Ga2O3 in #148, -2.4% [0001] uniaxial strain
functional: DFT-PBEsol
atomic volume: 10 Å^3/atom
experiment: unstrained Ga2O3 (C2/m): volume 10.44 Å³/atom (273 K, diffraction)

PbZn3S4 in #156
functional: DFT-PBEsol
atomic volume: 22 Å^3/atom

ordered W0.5Mo0.5Se2, freestanding sheet, biaxial in-plane strain ε = +0.5%
functional: PBE+SOC
electron affinity (EA): 3.7 eV

Sc3GaO6 in #146, under 10 GPa pressure
functional: DFT-PBEsol
atomic volume: 11 Å^3/atom

Zr3VO8 in #221, under 2 GPa pressure
functional: DFT-r2SCAN
atomic volume: 10 Å^3/atom

WC-type MoN in #187
functional: DFT-r2SCAN
lowest Γ-point phonon frequency excluding acoustic modes (imaginary reported as negative): 493.3 cm^-1

ordered Mg0.5Zn0.5SnO3 in #146, under 4 GPa pressure
functional: SevenNet-0 (machine-learned potential)
atomic volume: 12 Å^3/atom

MoReS4 in #187
functional: rev-vdW-DF2
atomic volume: 18 Å^3/atom

ZnHfP2 in #160, under 2 GPa pressure
functional: HSE06@PBE
theoretical band gap Eg: 1.2 eV

HfSn3O8 in Pmmm, +1.5% biaxial strain in the (010) plane
functional: PET-OMat-S (machine-learned potential)
energy difference ΔE with respect to the unstrained lattice: 8.130 meV per atom
mean in-plane stress σ∥ (positive = tensile): 6.613 GPa

CdSnMoO6 in #149
functional: vdW-DF-C09
theoretical band gap Eg: 1.6 eV

SnSi7 in Pm, +1.5% biaxial strain in the (100) plane, other dimensions held
functional: HSE03
theoretical band gap Eg: 0.4 eV

ReSSe in #164
functional: PBE+D3(BJ)
atomic volume: 18 Å^3/atom

SnVN2F2 in #6
functional: DFT-PBEsol
magnetic moment per atom: 0.2 Bohr magnetons per atom

SiGe in P-3m1
functional: PET-OMat-S (machine-learned potential)
lowest Γ-point phonon frequency excluding acoustic modes (imaginary reported as negative): 67.17 cm^-1

β-LiAl in Fd-3m, at 5 GPa
functional: DFT-r2SCAN
atomic volume: 15 Å^3/atom